When an arsenopyrite-type rhodium diantimonide(0 0 1) slab (thickness t = 6.0 Å) is calculated with PBEsol, the E_vac − EF is 4.3 eV.
When an indium bismuthide(0 1 0) slab (Pmmn) (thickness t = 14.1 Å) is calculated with r2SCAN, the E_vac − EF is 4.0 eV.
When BiSnGa (I4mm) is calculated with MVS, the near-Fermi-level density of states (DOS, window half-width ≈ 0.2 eV) is 0.491 states/eV per atom and the average vF is 11.87 10⁵ m/s.
When the Mg_Ti defect (site 1 of 2) in titanium trialuminide (I4/mmm) (12.5% Mg-doped) is calculated with vdW-DF-cx, the near-Fermi-level density of states (DOS, window half-width ≈ 0.4 eV) is 0.391 states/eV per atom.
When a (112̄0)-oriented film of vanadium monoxide (t ≈ 9 Å, outermost O atoms replaced with Se) is calculated with PBEsol+DMFT, the calculated VBM–CBM gap is 0.0 eV.
When BiSr₂RbO₅ (Immm) is calculated with r²SCAN+D3(BJ), the V/N is 17 Å3/atom.
In the lab, HgTm (Pm-3m) shows a volume of 23.96 Å³/atom (diffraction). When HgTm (Pm3̄m) is calculated with SevenNet-0 (machine-learned potential), the V/N is 25 Å3/atom.
In the lab, bulk GeTe (distorted rock salt, R3m) shows a band gap of 0.6 eV. When an isolated sheet of germanium monotelluride (P2₁2₁2₁) (2 monolayers) is calculated with HSE06, the calculated VBM–CBM gap is 1.2 eV.
We ran SevenNet-l3i5 (machine-learned potential) on Sc₂LaNO₂ (P3̄m1) (remark: without LO-TO splitting) and found that its highest phonon wavenumber at q = 0 (without LO–TO splitting) is 502 cm⁻¹.
We ran PET-MAD-S 1.6 (machine-learned potential) on the neutral Vac_Ge defect (next to 3 Ge, 5 Mo and 2 Si) in Mo₃Ge₄Si₂ (C2/m) (pure-element reservoirs, 27-atom supercell) and found that its E_form is 1.4 eV.
We ran PBEsol+DMFT on LaCo4Al (P-6m2) and found that its largest persistent d-electron local moment in the paramagnet is 0.732 μB and its maximum equal-time d-shell moment is 1.595 μB.
In the lab, the (001) surface of NaCl (Fm-3m) shows a surface energy of 0.3 J/m² ((001) face, extrapolated to 0 K, cleavage or contact angle). We ran PBEsol on the (001) surface of rock-salt NaCl (Fm-3m) (8.4 Å film) and found that its γ_surf is 0.2 J/m².